First-principles data

Task: estimate the r2SCAN result for Mg<sub>2</sub>ScSn in P4/mmm, No. 123 (at 6 GPa).
Answer: density of states within about 0.2 eV of the Fermi level 0.333 states/eV per atom and mean Fermi velocity 6.934 10⁵ m/s

Q: What does optB88-vdW give for AuAl in P4/nmm?
A: The density of states within about 0.4 eV of the Fermi level is 0.278 states/eV per atom.

Task: estimate the HSE06 result for cubic F6InSc in No. 225.
Answer: volume 17.1 Å³ per atom

Q: What does r2SCAN-L give for Ca<sub>4</sub>Ga<sub>2</sub>Al in R-3m, No. 166?
A: The formation energy is -0.32 eV per atom.

Q: What does TM give for Nb<sub>3</sub>Al in P4/mmm, No. 123?
A: The volume is 17.3 Å³ per atom.

Task: estimate the r2SCAN result for NaIO<sub>3</sub> in R3c, No. 161.
Answer: highest zone-centre vibration of the computed cell 791.6 cm⁻¹

Q: What does PBEsol give for BaMgAlSn<sub>2</sub> in I-4m2, No. 119?
A: The formation energy is -0.43 eV per atom.

Task: estimate the vdW-DF2 result for AgTlS in P4/nmm, No. 129.
Answer: volume 27.2 Å³ per atom

Q: What does HSE06 give for MoAu<sub>2</sub> in Fd-3m, No. 227?
A: The density of states within about 0.2 eV of the Fermi level is 0.930 states/eV per atom.

Q: What does PBEsol give for monoclinic Ag2CdGeS3Se in Cm, no. 8?
A: The volume is 23.0 Å³ per atom.

Q: What does LDA give for MgTiCuZn in F-43m, No. 216 (+2% biaxial strain in the (110) plane)?
A: The density of states within about 0.2 eV of the Fermi level is 0.524 states/eV per atom, the mean Fermi velocity is 4.172 10⁵ m/s, the energy relative to the unstrained cell is 8.137 meV/atom and the mean in-plane stress, positive in tension is 4.217 GPa.

Task: estimate the r2SCAN result for ScAgZnAl in F-43m, No. 216 (+1% biaxial strain in the (001) plane).
Answer: mean Fermi velocity 8.380 10⁵ m/s, energy relative to the unstrained cell 0.563 meV/atom and mean in-plane stress, positive in tension 0.719 GPa

Q: What does PET-MAD-S 1.6 (machine-learned potential) give for Ca4N4SeS in C2?
A: The volume is 18.2 Å³ per atom.

Task: estimate the r2SCAN+D3(BJ) result for GaBrI2 in Cm.
Answer: formation energy -0.92 eV per atom

Task: estimate the PET-OMat-S (machine-learned potential) result for Ti<sub>2</sub>Zn in P-62m, No. 189.
Answer: lowest optical phonon at the zone centre (negative if imaginary) 114.6 cm⁻¹

Task: estimate the PBEsol result for Y<sub>3</sub>Zn<sub>2</sub>CdIn<sub>6</sub> in C2/m, No. 12.
Answer: density of states within about 0.4 eV of the Fermi level 0.358 states/eV per atom

Q: What does PBEsol give for NbMoCN in R3m, No. 160 (on the lattice of NbZrCN)?
A: The lowest optical phonon at the zone centre (negative if imaginary) is 129.8 cm⁻¹.

Q: What does GAM give for BaSrLaRuO<sub>6</sub> in R3, No. 146 (remark: not the ground state)?
A: The electron effective mass is 1.05 electron masses.

Q: What does r2SCAN give for ordered BeGeP<sub>1.5</sub>Sb<sub>0.5</sub> in C2, No. 5?
A: The volume is 19.2 Å³ per atom.

Task: estimate the SCAN result for Ti3Mo3Si4 in Amm2.
Answer: computed band gap 0.00 eV

Q: What does PBEsol give for tetragonal BCuRh2Sc in No. 123?
A: The formation energy is -0.56 eV per atom.

Task: estimate the M06-SX result for ordered WSe<sub>1.5</sub>Te<sub>0.5</sub> in P3m1, No. 156 (+3% biaxial strain in the (0001) plane).
Answer: computed smallest direct gap 1.177 eV

Q: What does rVV10 give for InAl2Se3 in C2/m?
A: The volume is 27.4 Å³ per atom.

Task: estimate the PBEsol result for monoclinic Bi2AlGaO6 in Cm, no. 8.
Answer: formation energy -1.87 eV per atom

Task: estimate the BEEF-vdW result for SrPt<sub>2</sub>Ag<sub>3</sub> in P6/mmm, No. 191.
Answer: elastic constant C33 156.3 GPa, elastic constant C44 34.69 GPa, Poisson's ratio (Hill average) 0.319, longitudinal speed of sound in a polycrystal 3.467 km/s, transverse speed of sound in a polycrystal 1.787 km/s and elastic Debye temperature 214.6 K

Q: What does r2SCAN+rVV10 give for SiC in P-6m2, No. 187 (-0.5% uniaxial strain along [11-20]) (remark: without LO-TO splitting)?
A: The highest zone-center phonon is 1032 cm⁻¹.
In experiments on unstrained SiC (3C (zinc blende), F-43m), the highest zone-centre phonon is 797.5 cm⁻¹ (292 K, FTIR reflectance).

Task: estimate the HSE06 result for wolframite-type NiMoO<sub>4</sub> in P2/c, No. 13 (-3% biaxial strain in the (001) plane) (remark: not the ground state).
Answer: magnetic moment 0.33 μB per atom

Q: What does SevenNet-0+D3(BJ) (machine-learned potential) give for Al<sub>2</sub>Sn<sub>4</sub>O<sub>11</sub> in P-1, No. 2?
A: The volume is 12.7 Å³ per atom.

Q: What does PBEsol give for Ga<sub>4</sub>Al<sub>3</sub>N<sub>3</sub>Sb<sub>4</sub> in R3m, No. 160?
A: The formation energy is 0.07 eV per atom.

Q: What does HSE06 give for MnCu<sub>2</sub>Ga in P4/mmm, No. 123 (remark: not the ground state; doubtful: it relaxed to a cell whose proportions differ from the given one's by over 8%)?
A: The density of states within about 0.2 eV of the Fermi level is 0.312 states/eV per atom, the spin polarisation near the Fermi level is -29.52 % and the largest spin moment on one atom is 4.316 μB.

Task: estimate the PBEsol result for HfTiMoCu in P4mm, No. 99.
Answer: volume 15.9 Å³ per atom

Task: estimate the optB88-vdW result for Li<sub>2</sub>MgI<sub>4</sub> in Cmmm, No. 65.
Answer: formation energy -1.51 eV per atom